Computed values

When a (101) slab of RbInTe$_{2}$ (thickness ≈ 8 Å, Cs substituted for the outermost Rb) is calculated with HSEsol, the ionisation energy is 4.97 eV. When a (110)-oriented surface of aluminum antimonide in F-43m, no. 216 (13.1 Å slab) is calculated with PBEsol+D3, the ionisation energy is 4.83 eV. As measured, the (110) surface of AlSb (F-43m) has an ionisation energy of 5.22 eV (single crystal, (110) face, 2e+17 carriers per cm³, 300 K, p-type, photoemission threshold). We ran GGA-PBE on a two-dimensional structure of Al$_{4}$In$_{2}$TeSe$_{3}$S$_{2}$ (remark: doubtful) and found that its ionisation energy is 5.96 eV. We ran GGA-PBEsol on the (010) surface of TiGeO4 in Cmmm (6.4 Å film) and found that its ionisation energy is 7.88 eV. We ran PBE+D3 on a (11-20)-oriented surface of HgCd$_{2}$S$_{2}$Se in P3m1, no. 156 (4.2 Å slab) and found that its ionisation energy is 5.67 eV. We ran GGA-PBE on the (11-20) surface of Al4P3As in R3m (5.9 Å film) and found that its ionisation energy is 5.49 eV. We ran PBE+D3(BJ) on a sheet of In4S3Te3 in Cm (2 layers) (remark: doubtful) and found that its ionisation energy is 5.32 eV. We ran HSE on a (100)-oriented surface of Ga$_{4}$AlPAs$_{4}$ in I-4m2, no. 119 (8.0 Å slab) and found that its ionisation energy is 5.54 eV. We ran GGA-PBE on a (001)-oriented surface of germanium in P4$_{3}$2$_{1}$2, no. 96 (H-terminated 5.3 Å slab) and found that its ionisation energy is 5.22 eV. When the (110) surface of AgCu3O2 in Cmce (8.7 Å film) is calculated with LDA, the ionisation energy is 5.82 eV. When the (100) surface of GeSc2Se2Te2 in Imm2 (8.4 Å film) is calculated with GGA-PBEsol, the ionisation energy is 4.55 eV. When a (10-11)-oriented surface of ilmenite-type cadmium titanium oxide (4.3 Å slab) is calculated with revPBE, the ionisation energy is 5.41 eV. When the (100) surface of Cs3BrI2 in Cmmm (9.4 Å film) is calculated with PBE0@PBE, the ionisation energy is 5.83 eV. We ran GGA-PBEsol on a (010)-oriented surface of MgCdZnO$_{3}$ in Cm, no. 8 (6.6 Å slab) and found that its ionisation energy is 5.72 eV. We ran HSE06@PBE on a (11-20)-oriented surface of CuPt-ordered GaP$_{0.5}$As$_{0.5}$ (11.8 Å slab) and found that its ionisation energy is 5.46 eV. When a (100)-oriented surface of rutile-type silicon dioxide (12.6 Å slab) is calculated with GGA-PBEsol, the ionisation energy is 8.59 eV. Experimentally, SiO2 (amorphous) has an ionisation energy of 9.4 eV. We ran LDA on a two-dimensional structure of GeSb$_{2}$S$_{2}$Te$_{2}$ in R3m, no. 160 (layer count 1) (remark: doubtful) and found that its ionisation energy is 5.41 eV. When a sheet of TiPt2Te2Se4 is calculated with r²SCAN (remark: doubtful), the ionisation energy is 4.86 eV. When the (100) surface of Al6P3As2Sb in C2 (6.0 Å film) is calculated with GGA-PBE, the ionisation energy is 5.20 eV. We ran GGA-PBEsol on a (11-20)-oriented surface of layered hexagonal aluminum nitride in P6$_{3}$/mmc, no. 194 (13.2 Å slab) and found that its ionisation energy is 4.65 eV. In experiments on AlN (P63mc), the ionisation energy is 9.5 eV (air-exposed epitaxial film, unchanged after sputter and anneal, synchrotron ARUPS). When a (110)-oriented surface of ordered Mg$_{0.8}$Zn$_{0.2}$O in I4/mmm, no. 139 (6.3 Å slab) is calculated with GGA-PBEsol, the ionisation energy is 4.86 eV. When a (110)-oriented surface of ZrCoBi in F-43m, no. 216 (4.4 Å slab) is calculated with GGA-PBE, the ionisation energy is 3.89 eV. We ran LDA on the (100) surface of TiSnO4 in I-4m2 (5.7 Å film) and found that its ionisation energy is 6.68 eV. We ran GGA-PBE on a (100)-oriented surface of antiferrodistortive strontium titanium oxide (5.6 Å slab) and found that its ionisation energy is 5.43 eV. When SrTiO3 (cubic perovskite, Pm-3m) is measured, the ionisation energy is 7.5 eV ((001) face, photoelectron spectroscopy). When a (100)-oriented surface of Ga$_{2}$AlNAs$_{2}$ in Imm2, no. 44 (7.4 Å slab) is calculated with GGA-PBEsol (remark: doubtful: the k-points may have missed a band edge, or a crossing of bands), the ionisation energy is 4.73 eV. We ran LDA on a two-dimensional structure of 1T-PtSSe (layer count 1) (remark: doubtful) and found that its ionisation energy is 6.49 eV. We ran HSEsol on the (11-20) surface of Ga3As2Sb in P3m1 (4.1 Å film) and found that its ionisation energy is 5.55 eV. We ran GGA-PBE on the (111) surface of K2S in Fm-3m (4.2 Å film) and found that its ionisation energy is 2.98 eV. When a (11-20)-oriented surface of ordered Cd$_{0.5}$Zn$_{0.5}$Se in P3m1, no. 156 (6.2 Å slab) is calculated with GGA-PBEsol, the ionisation energy is 5.86 eV. We ran LDA on a sheet of Mo2Te3S in Cm (2 layers) (remark: doubtful) and found that its ionisation energy is 5.45 eV. When a (110)-oriented surface of HfSnS$_{4}$ in Imma, no. 74 (10.3 Å slab) is calculated with HSE06@PBE, the ionisation energy is 6.83 eV. When the (110) surface of NaNO2 in Imm2 (14.8 Å film) is calculated with PBE+D3(BJ), the ionisation energy is 5.67 eV.